Computed values

HgIn4Sb4Se (R3m); DFT-r2SCAN; heat of formation: -0.25 eV atom⁻¹
Pu (Fddd), +2.4% biaxial strain in the (010) plane; TASK; density of states N(E) averaged over approximately EF ± 0.2 eV: 1.983 states/eV per atom; mean carrier speed at the Fermi energy: 2.587 10⁵ m/s
Be3SnS3Se (Pmm2); DFT (LDA); heat of formation: -0.75 eV atom⁻¹
TiCrCl5 (Immm); r2SCAN+rVV10; net magnetic moment μ: 0.71 μ_B/atom
Cu8Zr (I4/mmm); SevenNet-l3i5 (machine-learned potential); bulk elastic modulus: 114 GPa
SnGe3Se4 (Pmmm); DFT-PBEsol; R at 589 nm: 72.69 %; RI at 589 nm: 4.446; 589 nm extinction coefficient: 5.955; RI at 193 nm: 1.273; 193 nm extinction coefficient: 1.582
In3GaAs2Sb2 (Amm2), +2% biaxial strain in the (010) plane, other dimensions held; DFT-r2SCAN; energy difference ΔE with respect to the unstrained lattice: 8.620 meV atom⁻¹; ⟨σ∥⟩ (tension positive): 2.203 GPa
TiW2S6 (P-6m2); PET-MAD-S 1.6 (machine-learned potential) (remark: doubtful: it includes the strain energy of another functional's geometry); heat of formation: -1.06 eV atom⁻¹
VNb2Ta2N5 (P-6m2), +3% equibiaxial strain in (0001); DFT-PBEsol; density of states N(E) averaged over approximately EF ± 0.2 eV: 0.143 states/eV per atom; energy difference ΔE with respect to the unstrained lattice: 41.90 meV atom⁻¹; ⟨σ∥⟩ (tension positive): 20.89 GPa
Cs3RhF6 (Fm-3m); DFT-r2SCAN (remark: doubtful); effective mass of electrons: 1.68 mₑ
CuPd7 (Fm-3m); EAM (force field) (remark: without LO-TO splitting); highest-frequency Γ mode without LO–TO splitting: 224 cm^-1
NbSnPtS6 (P3m1), at 1 GPa; DFT (LDA); density of states N(E) averaged over approximately EF ± 0.2 eV: 0.267 states/eV per atom
AgPt2Ru3 (Cm), -1% equibiaxial strain in (001); DFT-r2SCAN; density of states N(E) averaged over approximately EF ± 0.2 eV: 1.042 states/eV per atom; energy difference ΔE with respect to the unstrained lattice: 4.703 meV atom⁻¹; ⟨σ∥⟩ (tension positive): -5.241 GPa
CoPtNi (P3m1), +3% biaxial strain in the (11-20) plane; DFT-r2SCAN; net magnetic moment μ: 0.99 μ_B/atom
Sn5MgSe6 (C2/m), +1.8% shear, axes [100] and [010]; DFT-r2SCAN; energy difference ΔE with respect to the unstrained lattice: 0.619 meV atom⁻¹; shear component of the stress tensor: 0.448 GPa
WHfB2 (Amm2); SCAN (remark: doubtful: it includes the strain energy of another functional's geometry); heat of formation: -0.65 eV atom⁻¹
Sc8SnSi3N2 (Amm2); PET-OMat-S (machine-learned potential); bulk elastic modulus: 93 GPa
Sr3NiO4 (R-3c), on the lattice of Ba3NiO4; DFT-PBEsol (remark: doubtful); effective mass of electrons: 4.16 mₑ
Li2SiSeO6 (R3), in the Li2SiTeO6 lattice; DFT-r2SCAN; effective mass of electrons: 0.75 mₑ
Mn2WB4 (Immm), +3% equibiaxial strain in (010); DFT-PBEsol; density of states N(E) averaged over approximately EF ± 0.2 eV: 0.349 states/eV per atom; spin polarization near the Fermi level: -27.75 %; maximum local spin moment: 1.757 μB; energy difference ΔE with respect to the unstrained lattice: 28.05 meV atom⁻¹; ⟨σ∥⟩ (tension positive): 17.42 GPa
GaNiCo8Ti2 (P3m1); DFT-r2SCAN (remark: doubtful); density of states N(E) averaged over approximately EF ± 0.4 eV: 0.953 states/eV per atom; spin polarization near the Fermi level: -50.45 %; maximum local spin moment: 1.847 μB
CFN (Imm2), under 3 GPa pressure; HSE06+D3; calculated smallest direct gap: 7.652 eV; reciprocal of the direction-averaged inverse hole effective mass: 2.560 mₑ
Al2Ni4IrRuC (P4/mmm), uniaxial [110] strain of +3.6%; SevenNet-0 (machine-learned potential); V/N: 11.9 Å³/atom
Ruddlesden-Popper strontium orthotitanate, +0.5% equibiaxial strain in (001); r2SCANh; calculated bandgap energy: 3.21 eV [experimental value: unstrained Sr2TiO4 (I4/mmm): band gap = 3.52 eV (powder, 295 K, diffuse reflectance)]
Cd4Fe5Mn (P4/mmm); DFT-PBEsol; calculated bandgap energy: 0.00 eV
Fe2Pd2Ni3 (C2/m), +1.6% biaxial strain in the (001) plane; DFT (LDA); calculated bandgap energy: 0.00 eV
Al4CuMn3 (Pmmm), +2.4% equibiaxial strain in (001); DFT-PBEsol; first-shell Cu bond distance (max.): 2.974 Å; perpendicular strain ε⊥ along the (001) normal: -1.339 %
orthorhombic lanthanum indate (Pnma), +1.2% equibiaxial strain in (001); DFT-r2SCAN; effective mass of electrons: 0.47 mₑ
C16H10ZnN4O2 (P-1), uniaxial [100] strain of +2.4%; rVV10 (remark: doubtful: the cell isn't fully relaxed); calculated bandgap energy: 2.35 eV
stillwellite-type lead borophosphate, +1.2% equibiaxial strain in (10-10); B3PW91; calculated smallest direct gap: 6.382 eV; median energy of optical excitations: 12.02 eV
CoIr2Nb (P4/mmm); DFT-r2SCAN; θD from elastic constants: 465.9 K
Co2YbO4 (P2/m); PET-OMat-S (machine-learned potential); V/N: 12.2 Å³/atom